Calculated properties

formula & space group & functional & C33 [GPa] & C44 [GPa] & C66 [GPa] & experiment \\
\hline
rhombohedral BiFeO3 & R3c & revTPSS & 148 & 41.1 & 46.4 & C44 = 40 GPa (by acoustic pump-probe spectroscopy, on a single crystal) \\